Ca16Mg12Zn in Cm; r²SCAN; states at the Fermi level per eV per atom of its element (Ca 3d) 0.80; states at the Fermi level per eV per atom of its element (Zn 3d) 0.004
BiBr11 in P-1, No. 2; r²SCAN+rVV10; energy above hull 97 meV/atom; cohesive energy 1.74 eV/atom; density 4.20 g/cm³; formation energy with spin-orbit coupling -0.146 eV/atom
RbYGeSe3 in P21/m; r²SCAN+rVV10; volume 30.5 Å³ per atom
MgPd3Au2 in P-62m, No. 189; r²SCAN; states at the Fermi level 0.36 per eV per atom
In in P4_132, No. 213; r²SCAN; plasma frequency 5.58 eV; rms Fermi velocity 8.40 ×10⁵ m/s; resistivity times mean free path 14.3 ×10⁻¹⁶ Ω m² [expt.: In (I4/mmm): plasma energy 10.9 eV (unrestricted Drude plus two-Lorentz fit)]
BaZn2GeSi in I4mm; r²SCAN; nearest neighbours (Ge–Si) 2.51 Å; nearest neighbours (Zn–Si) 2.59 Å; nearest neighbours (Ba–Zn) 3.41 Å
BaAgZn2 in R3m, No. 160; r²SCAN; field gradient Vzz (Ba) -12.5 ×10²¹ V/m²; field gradient's asymmetry (Ba) 0.00; quadrupole coupling size (Ba) 71.6 MHz; highest NQR line (Ba) 35.8 MHz; field gradient Vzz (Ag) 12.8 ×10²¹ V/m²; field gradient's asymmetry (Ag) 0.00
VRhGa in P-62m, No. 189; r²SCAN; field gradient Vzz (V) 3.82 ×10²¹ V/m²; field gradient's asymmetry (V) 0.50; quadrupole coupling size (V) 4.81 MHz; highest NQR line (V) 1.00 MHz; field gradient Vzz (Ga) 8.21 ×10²¹ V/m²; field gradient's asymmetry (Ga) 0.13
La4GaGe3 in Pmm2; r²SCAN; field gradient Vzz (Ga) -5.83 ×10²¹ V/m²; field gradient's asymmetry (Ga) 0.91; quadrupole coupling size (Ga) 24.1 MHz; highest NQR line (Ga) 13.6 MHz
Y2V4Zn3N3 in C2/c, No. 15; r²SCAN; electrons per atom (filled shells, Y 4d) 2.2; band centre from the Fermi level (filled shells, Y 4d) -2.71 eV; electrons per atom (filled shells, V 3d) 3.8; band centre from the Fermi level (filled shells, V 3d) -2.18 eV; electrons per atom (filled shells, Zn 3d) 9.9; band centre from the Fermi level (filled shells, Zn 3d) -7.15 eV
Rb5Hg3F12 in P-62m, No. 189; r²SCAN; spin polarisation of current -100 %
Cu8ZnAl2 in P-1, No. 2; r²SCAN; permittivity at 633 nm (ε1) -13; permittivity at 633 nm (ε2) 3.0
SrCuSi4O10 in P4/ncc, No. 130; r²SCAN+U; other spins edge below the valence band top 0.61 eV; other spins edge above the conduction band bottom 1.68 eV
Y2NiAuC in P4/mmm; r²SCAN; colour CIELAB (L*) 73; colour CIELAB (a*) 6; colour CIELAB (b*) -4; colour CIELAB (C*) 7
Y3SnSe2 in Immm, No. 71; r²SCAN+rVV10; states at the Fermi level 0.29 per eV per atom
Ba2InSbTe5 in Pnma, No. 62; r²SCAN+rVV10; electron mass (along b) 0.13 m_e; electron mass (along a) 0.29 m_e; electron mass (along c) 0.47 m_e
RhTeS in P21/c; r²SCAN; states at the Fermi level 0.67 per eV per atom
SrAg2Zn9 in R-3m, No. 166; r²SCAN; interband ε2 (0.5 eV) 89; interband ε2 (0.75 eV) 73; interband ε2 (1 eV) 68; interband ε2 (1.25 eV) 45; interband ε2 (1.5 eV) 39; interband ε2 (2 eV) 30
Ti4IrZn3 in P4/mmm, No. 123; r²SCAN (remark: metallic, and in good metals electrons carry most of the heat); bulk over shear modulus 2.76; longitudinal sound speed 5.20 km/s; transverse sound speed 2.57 km/s; mean sound speed 2.88 km/s; Debye temperature 347 K; minimum lattice thermal conductivity 0.94 W/(m K)
SrMg2Pt3 in P6/mmm, No. 191; r²SCAN; resistivity times mean free path along worst axis 17.7 ×10⁻¹⁶ Ω m²
CrAmO6 in C2, No. 5; r²SCAN+rVV10; bulk modulus 35 GPa
Nb3WB4 in Pm, No. 6; r²SCAN; permittivity at 633 nm (ε1) 2.9; permittivity at 633 nm (ε2) 21
C16H8F4N2 in C2/c, No. 15; r²SCAN+rVV10; mean electron mass 5.40 electron masses
Tl2Ac2US6 in C2/m; r²SCAN+rVV10; net moment 0.00 μB per atom
Sr2TiNbO6 in P4/mmm; r²SCAN+U; reflectance (450 nm) 9 %; reflectance (550 nm) 5 %; reflectance (633 nm) 1 %; reflectance (650 nm) 0.0 %
Hf3ZrCo in Cmmm, No. 65; r²SCAN; states at Fermi level with spin-orbit coupling 1.01 per eV per atom; cohesive energy with spin-orbit coupling 5.76 eV/atom
BaZnGa in Imm2, No. 44; r²SCAN; quadrupole coupling size (Ga) 8.84 MHz; highest NQR line (Ga) 4.52 MHz
HfNiCuZn in F-43m, No. 216; r²SCAN; elastic constant (C11) 192 GPa; elastic constant (C12) 137 GPa; elastic constant (C44) 51.2 GPa
V6Mn5Ni in Immm, No. 71; r²SCAN; energy of formation -0.17 eV per atom
Ti3V5O16 in Cm, No. 8; r²SCAN+U shifted to the HSE06 gap; refractive index at 589 nm (at 30° from c) 2.59; refractive index at 589 nm (at 30° from a) 2.70; refractive index at 589 nm (along b) 2.71
TlMnNpCl6 in P-31c, No. 163; r²SCAN+U+rVV10; net moment 0.11 μB per atom
Sr3Mg2Au4Ga2 in P-3m1, No. 164; r²SCAN; reflectance (450 nm) 69 %; reflectance (550 nm) 69 %; reflectance (633 nm) 66 %; reflectance (650 nm) 65 %